Simulation summary

Formula & Symmetry & Case & expt. & Method & Remark & Theoretical bandgap energy [eV] \\
\hline
Ni$_{7}$Co$_{2}$Fe$_{3}$ & P$\bar{4}$m2 & -2.4% equibiaxial strain in (001) & - & GGA-PBEsol & - & 0.00 \\
rock-salt VC & Fm$\bar{3}$m & -1% equibiaxial strain in (001) & unstrained VC (NaCl type, Fm-3m): band gap 0 eV (a metal, no gap) & GGA-PBEsol & - & 0.00 \\
Ga$_{7}$BP$_{8}$ & Pm & - & - & DFT-LDA & - & 0.93 \\
SnGeSe$_{2}$ & Pmc2$_{1}$ & - & - & rev-vdW-DF2 & - & 0.60 \\
BC$_{2}$N & P222$_{1}$ & [001] axis strained uniaxially by +2% & unstrained BC2N (phase not stated): band gap 2.0 eV & HSE06@PBE & - & 3.52 \\
Y3TaO7 & Cmmm & - & - & WC & - & 3.31 \\
BiSbSe$_{2}$Te & R3m & -0.75% equibiaxial strain in (0001) & unstrained BiSbSe2Te (tetradymite solid solution, R-3m): band gap 0.3 eV (77 K, scanning tunneling spectroscopy) & PBE+D3(BJ) & - & 0.37 \\
IrRhO$_{4}$ & Cmmm & P = 8 GPa & - & r2SCAN meta-GGA & - & 0.00 \\
ZrHfPbBaO$_{6}$ & Pmmm & [010] axis strained uniaxially by +1% & - & HSE06@PBE & - & 4.65 \\
Sc2GaN3 & P-3m1 & +2.4% biaxial strain in the (0001) plane & - & LAK & - & 1.37 \\
TiO2-II & Pbcn & +0.5% uniaxial strain along [001] & TiO2 (Pbcn): band gap 3.18 eV (powder, nanostructure, valence-loss EELS and UV-VIS diffuse reflectance) & DFT-LDA & - & 2.56 \\
Pb4SSeTe2 & Pmm2, #25 & +1.6% (001) biaxial strain & - & GW (G₀W₀@PBEsol) & - & 0.60 \\
BiAlO$_{3}$ & R$\bar{3}$ & +1.2% equibiaxial strain in (0001) & - & PBE+D3(BJ) & - & 2.83 \\
Sn4SSeTe2 & P2/m, #10 & at the lattice parameters of Pb4SSeTe2 & - & r2SCAN+rVV10 & doubtful: so small a gap may close between the k-points & 0.10 \\
PtCo$_{2}$Ir & C2/m & +1% equibiaxial strain in (001) & - & GGA-PBE & - & 0.00 \\
Pb$_{2}$Mg$_{2}$Se$_{3}$Te & P3m1 & - & - & GGA-PBE & - & 1.52 \\